Calculated properties

Formula; Space group; Case; Theory; Atomic volume [Å³/atom]; measured
Ca2Cu9Zn8; R-3m; -; r²SCAN; 14; -
InGaO2; R-3m; -; r²SCAN; 13; -
Cd4OS3; Pmn2_1; -; r²SCAN; 23; -
(B3P4H16)(BF4); P1; -; r2SCAN+rVV10; 11; -
Pa4TiMo intermetallic; P6/mmm; -; PBEsol; 20; -
SrPb2SeS2; Immm; -; r2SCAN+rVV10; 28; -
rubidium manganese hafnium fluoride RbMnHfF7; Cmcm; -; r2SCAN+U; 15; -
RuTeSe; Pca2_1; -; optB86b-vdW; 20; -
Zr3Te2I6; P-3m1; -; r2SCAN+rVV10; 35; -
SrLaY3Ge3O13; P63; -; r²SCAN; 14; -
zinc scandium hafnium nitride ZnSc8Hf6N15; R3m; -; r²SCAN; 12; -
zinc titanium oxide Zn2Ti3O8; P31c; -; r2SCANh; 11; -
hafnium titanium nitride HfTi3N; Pmn2_1; -; r²SCAN; 16; -
indium gallium vanadium oxide InGaVO4; R3m; -; r²SCAN; 12; -
NiVOSeBr; Pmmn; -; r²SCAN; 19; -
bismuth indium telluride BiIn2Te4; R-3m; -; optB86b-vdW; 32; -
palladium telluride Pd5Te4; Pmm2; -; r²SCAN; 23; -
K2MgSb; P4/nmm; -; r²SCAN; 42; -
KBa3Hf2Nb2O12; P-4m2; -; r2SCAN+rVV10; 14; -
Ti3O3N2; Cmcm; -; r²SCAN; 11; -
BN (boron nitride); Pm; spin-restricted; HSE06; 9; BN (F-43m): volume = 5.91 Å³/atom (diffraction)
CaYIr4 intermetallic; P-6m2; -; r²SCAN; 18; -
AlIrTeO6; P42nm; -; HSE06; 10; -
ZnSnO2; Pca21; -; HSE06; 17; -